Ba2Cu2PSb (No. 187), +2% biaxial strain in the (0001) plane | PBE | calculated bandgap 0.0 eV
CuPt-ordered Ga2PAs, -1.5% biaxial strain in the (11-20) plane | HSE06@PBE | calculated bandgap 1.8 eV; vs observed: unstrained Ga2PAs (alloy, F-43m): band gap = 2.0 eV (300 K)
CsRbCl8 (No. 7) | PBE | calculated bandgap 2.5 eV
In4P3As (R-3m), -2.4% biaxial strain in the (10-10) plane | WC | calculated bandgap 0.0 eV
HfNiSi4 (No. 13) | PBEsol | calculated bandgap 0.0 eV
Sc2Ge2Te5 (No. 164) | GW (G₀W₀@PBEsol) | calculated bandgap 1.0 eV
In2PAs (No. 115) | GW (G₀W₀@PBE) | calculated bandgap 0.6 eV
ZrTiO4 (No. 11), -0.75% biaxial strain in the (100) plane | PBEsol | calculated bandgap 2.8 eV; vs observed: unstrained ZrTiO4 (alloy, Pbcn): band gap = 3.65 eV (diffuse reflectance at room temperature)
Nb3TiSe8 (No. 12) | PBE | calculated bandgap 0.0 eV
half-Heusler HfNiSi, -3% biaxial strain in the (001) plane | LDA | calculated bandgap 0.7 eV
Ti3GeO8 (No. 8), -3% biaxial strain in the (100) plane | PBEsol | calculated bandgap 2.6 eV
Zn4GeSiO8 (No. 156) | HSE06@PBE | calculated bandgap 3.8 eV
PdTeSe (No. 156), -1.5% biaxial strain in the (0001) plane | rSCAN | calculated bandgap 0.0 eV
AuCuAl2O4 (No. 187) | HSE06+D3(BJ)-ATM | calculated bandgap 2.2 eV
Sc4In2SbAs (P4/mmm) | PBE | calculated bandgap 0.0 eV
SnGeSi2O8 (No. 6), +1% biaxial strain in the (001) plane | HSE06@PBE | calculated bandgap 4.1 eV